First-principles data

Within PBEsol, a Ga-for-Zn substitution (site 1 of 3) in ordered Mg₀.₂₅Zn₀.₇₅S in Cm (1/12 substitution) is found to have a ΔE_sub of 1.48 eV.
Pd₂CoFe in I4/mmm was studied in EAM (force field) (remark: without LO-TO splitting), where its highest Γ-point phonon frequency equals 252 cm^-1.
The (010) surface of GaNbO4 in P2/c (16.7 Å film) was studied in WC, where its calculated Eg (direct) equals 2.904 eV.
Tl₃SbAs₂Te₆ in C2/m was studied in r2SCAN, where its V/N equals 32.0 Å^3/atom.
PdTiSi in Pnma was studied in r2SCAN, where its V/N equals 14.7 Å^3/atom.
Within r2SCAN, a (100) film of AlAg (~9 Å thick ({110} of the parent cubic lattice), outermost Al replaced by In) (remark: doubtful) is found to have an electronic density of states near the Fermi level (within about 0.2 eV) of 0.354 states/eV per atom.
brookite TiO₂ in Pbca was studied in r2SCAN, where its V/N equals 10.7 Å^3/atom. As measured, it has a volume of 10.72 Å³/atom (diffraction).
Ga₂IrCr in Fm3̄m was studied in PET-OMat-S (machine-learned potential), where its ΔEf equals -0.22 eV/atom.